Simulation summary

According to PBEsol+D3(BJ), Cd3Zn3STe5 in P3m1 has a volume of 29 Å³ per atom.
When unstrained BaB2ZrO6 (R3c) is measured, the volume is 13.07 Å³/atom (diffraction). According to PBEsol, BaB<sub>2</sub>ZrO<sub>6</sub> in No. 148 (biaxially strained by +2% in the (0001) plane) has a volume of 13 Å³ per atom.
At the PBEsol level, GaSc<sub>5</sub>N<sub>6</sub> in No. 187 (ε_[0001] = +1.5%, uniaxial) shows a volume of 13 Å³ per atom.
At the PBEsol level, Ag<sub>3</sub>CuNi<sub>2</sub>Sn<sub>2</sub> in No. 115 shows a volume of 15 Å³ per atom.
According to PBE, InGa<sub>3</sub>O<sub>6</sub> in No. 8 (ε_[100] = -3%, uniaxial) has a volume of 12 Å³ per atom.
According to PBEsol, ScCu<sub>2</sub>GaO<sub>4</sub> in No. 149 has a volume of 12 Å³ per atom.
According to PBEsol, CoPt3Si8 in Cmmm has a volume of 15 Å³ per atom.
According to SevenNet-l3i5 (machine-learned potential), PbMgSSe in P4/mmm has a volume of 25 Å³ per atom.
At the PBEsol level, Pb<sub>2</sub>GeSiO<sub>8</sub> in No. 35 shows a volume of 11 Å³ per atom.
At the PET-MAD-S 1.6 (machine-learned potential) level, BaSrRuO<sub>4</sub> in No. 107 (biaxially strained by +1% in the (001) plane) shows a volume of 15 Å³ per atom.
According to PET-OMAD-S (machine-learned potential), ZrSi5N8 in I-4 (-1.6% uniaxial strain along [100]) has a volume of 10 Å³ per atom.
At the optB88-vdW level, Ba<sub>2</sub>TiNbO<sub>6</sub> in No. 123 (biaxially strained by -1% in the (001) plane) shows a volume of 13 Å³ per atom.
According to PBEsol, Fe<sub>3</sub>PtCo<sub>4</sub> in No. 123 has a volume of 11 Å³ per atom.
According to SevenNet-l3i5 (machine-learned potential), NaAs in No. 123 has a volume of 21 Å³ per atom.
At the PBE level, Ti4VCN4 in R3m (+0.75% biaxial strain in the (0001) plane) shows a volume of 10 Å³ per atom.
At the PBEsol level, TiTaSi<sub>4</sub> in No. 12 (biaxially strained by -0.5% in the (001) plane) shows a volume of 14 Å³ per atom.
At the PBE+U level, Ca<sub>2</sub>TiCrO<sub>6</sub> in No. 139 shows a volume of 11 Å³ per atom.
At the r2SCAN level, Pd<sub>6</sub>GeSi<sub>2</sub> in No. 189 shows a volume of 15 Å³ per atom.
When unstrained CaFCl (P4/nmm) is measured, the volume is 17.23 Å³/atom (diffraction). According to PBE, matlockite-type CaFCl (biaxially strained by +1.2% in the (100) plane) has a volume of 18 Å³ per atom.
According to optB86b-vdW, HfZrRe<sub>2</sub>Si<sub>2</sub> in No. 189 has a volume of 16 Å³ per atom.
At the PBE+U level, SrZnMnF7 in C2 shows a volume of 13 Å³ per atom.
According to PBE, GaAlNSb in No. 160 has a volume of 18 Å³ per atom.
At the LDA level, InGaS<sub>2</sub> in No. 187 shows a volume of 23 Å³ per atom.
According to PET-MAD-S 1.6 (machine-learned potential), WGeSi in No. 107 has a volume of 14 Å³ per atom.
According to PBEsol, Hg<sub>2</sub>BiI in No. 156 has a volume of 34 Å³ per atom.
According to PBE, Cd<sub>5</sub>SSe<sub>2</sub>Te<sub>2</sub> in No. 160 has a volume of 32 Å³ per atom.
At the PBE+D3(BJ) level, WSSe in No. 156 shows a volume of 19 Å³ per atom.
According to PBE, Cd<sub>4</sub>Zn<sub>4</sub>STe<sub>7</sub> in No. 8 (biaxially strained by +1% in the (100) plane) has a volume of 32 Å³ per atom.
According to PBEsol, Si<sub>3</sub>CGe<sub>2</sub> in No. 44 (biaxially strained by +4.5% in the (001) plane) has a volume of 18 Å³ per atom.
At the MACE-MPA-0 (machine-learned potential) level, CsKPb2I6 in P4/mmm shows a volume of 52 Å³ per atom.
According to MACE-MPA-0+D3(BJ) (machine-learned potential), Mg<sub>2</sub>TiGeO<sub>6</sub> in No. 146 (biaxially strained by +3.6% in the (0001) plane) has a volume of 11 Å³ per atom.
Experiment gives unstrained NbOCl3 (P-421m) a volume of 23.43 Å³/atom (diffraction). According to rev-vdW-DF2, NbOCl<sub>3</sub> in No. 113 (ε_[100] = +3.6%, uniaxial) has a volume of 23 Å³ per atom.